Simulation summary

- sodium zinc antimonide (NaZnSb2) [Pmmn, #59]: r2SCAN+rVV10 formation enthalpy -0.23 eV per atom
- orthorhombic lanthanum gallate: r2SCAN+rVV10 formation enthalpy -3.04 eV per atom
- half-Heusler LiZnAs [F-43m]: r2SCAN+rVV10 formation enthalpy -0.61 eV per atom
- strontium calcium bismuth oxide (Sr2Ca2Bi2O) [I4/mmm, #139]: r²SCAN formation enthalpy -1.78 eV per atom
- sylvite (potassium chloride): r2SCAN+rVV10 formation enthalpy -2.29 eV per atom; vs lab value: formation enthalpy -436.7 kJ/mol (cubic)
- intermetallic ScRh5 [Cmmm, #65]: r2SCAN+rVV10 formation enthalpy -0.39 eV per atom
- BiAl(BO3)2 [C2, #5]: r²SCAN formation enthalpy -2.46 eV per atom
- Nd2MgGe2 [P4/mbm]: r²SCAN formation enthalpy -0.86 eV per atom
- Sc7In3N2 [Cmmm]: r²SCAN formation enthalpy -1.12 eV per atom
- zinc indium selenide (Zn2InSe4) [I-4, #82]: r2SCAN+rVV10 formation enthalpy -0.59 eV per atom
- strontium cerate [Pnma, #62]: HSEsol formation enthalpy -3.31 eV per atom; vs lab value: formation enthalpy -1687 kJ/mol (298.15 K, solution calorimetry in HCl + KI)
- zirconium iron silicide (Zr6Fe16Si7) [I4/mmm, #139]: r²SCAN formation enthalpy -0.41 eV per atom
- CsCl-type tin telluride: r2SCAN+rVV10 formation enthalpy 0.00 eV per atom; vs lab value: SnTe (cubic, Fm-3m): formation enthalpy -61.1 kJ/mol
- Cd3Se2S [Cc, #9]: HSE formation enthalpy -0.76 eV per atom
- OsAs12O20 [I23, #197]: r²SCAN formation enthalpy -0.99 eV per atom
- HgIn4P4S [R3m]: HSE formation enthalpy -0.33 eV per atom